First-principles data

TlReO4 (thallous perrhenate) [P-4]; r²SCAN; cell volume per atom 19.0 Å³ per atom; vs expt.: TlReO4 (P21/c): volume = 18.22 Å³/atom (diffraction)
ZnGe2As2S2 [P-3m1]; r2SCAN+rVV10; cell volume per atom 21.8 Å³ per atom
Ca2Rh3Ga [R-3m]; GGA-PBEsol; cell volume per atom 17.3 Å³ per atom
BeNH (beryllium imide) [P4/nmm]; r2SCAN+rVV10; cell volume per atom 7.1 Å³ per atom
ZnPoF6 [R-3]; r²SCAN; cell volume per atom 14.8 Å³ per atom
SrTl2Bi [P4/mmm]; r²SCAN; cell volume per atom 32.1 Å³ per atom
KBCN [Ima2]; r2SCAN+rVV10; cell volume per atom 17.9 Å³ per atom
ScRhH [P4/mmm]; r²SCAN; cell volume per atom 12.0 Å³ per atom
Ca2NiHg [Cmcm]; r²SCAN; cell volume per atom 25.3 Å³ per atom
Hf(CN2)2 (hafnium carbodiimide) [C2/m]; r²SCAN; cell volume per atom 13.0 Å³ per atom
LiCu3Se2 [C2/m]; r2SCAN+rVV10; cell volume per atom 16.6 Å³ per atom
ScNb3Ru4 [R-3m]; r²SCAN; cell volume per atom 15.8 Å³ per atom
orthorhombic TiNiSi [Pnma]; GGA-PBE; cell volume per atom 13.2 Å³ per atom; vs expt.: volume = 13.19 Å³/atom (diffraction)
KLiTe [P-6m2]; r2SCAN+rVV10; cell volume per atom 31.3 Å³ per atom; vs expt.: KLiTe (P4/nmm): volume = 30.12 Å³/atom (diffraction)
SnICl2 [P-1]; r2SCAN+rVV10; cell volume per atom 32.7 Å³ per atom
Tl2CaO4 [Cmc21], no spin; r²SCAN; cell volume per atom 13.9 Å³ per atom; vs expt.: Tl2CaO4 (Cmcm): volume = 13.72 Å³/atom (diffraction)
ZrTi2S6 [P21/m]; r2SCAN+rVV10; cell volume per atom 20.5 Å³ per atom
RbBe2F5 [P31m]; r²SCAN; cell volume per atom 13.5 Å³ per atom; vs expt.: RbBe2F5 (P1): volume = 14.31 Å³/atom (diffraction)
SrCdF4 [P4/mmm]; r²SCAN; cell volume per atom 14.5 Å³ per atom
CaCd4As3 [R-3m]; r²SCAN; cell volume per atom 24.4 Å³ per atom
Hf5Se2S13 [P21/m]; HSE06+D3; cell volume per atom 19.9 Å³ per atom
LiGeAs [R3m]; HSE06+D3; cell volume per atom 18.6 Å³ per atom
Li2UO4 (lithium monouranate) [R-3m]; r2SCAN+U; cell volume per atom 11.3 Å³ per atom; vs expt.: Li2UO4 (Pnma): volume = 11.73 Å³/atom (diffraction)
BaAl2O4 (barium aluminum oxide) [Cm]; GGA-PBEsol; cell volume per atom 15.7 Å³ per atom; vs expt.: BaAl2O4 (P6322): volume = 14.82 Å³/atom (diffraction)
NaCaSb [P4/nmm]; r²SCAN; cell volume per atom 29.3 Å³ per atom
Ba6N3HBr2 [P-3m1]; r2SCAN+rVV10; cell volume per atom 27.0 Å³ per atom
VSiP [P4/nmm]; r²SCAN; cell volume per atom 13.2 Å³ per atom
Li4Ni3Zn3 [R3m]; r²SCAN; cell volume per atom 12.1 Å³ per atom
GeAs2Te2 [C2/m]; r2SCAN+rVV10; cell volume per atom 29.6 Å³ per atom
PbSn2 [I41/amd]; r²SCAN; cell volume per atom 37.5 Å³ per atom
ilmenite-type MgGeO3 [R-3]; r2SCAN+rVV10; cell volume per atom 9.6 Å³ per atom; vs expt.: volume = 9.67 Å³/atom (diffraction)
BaSn2I6 [R-3m]; r2SCAN+rVV10; cell volume per atom 44.0 Å³ per atom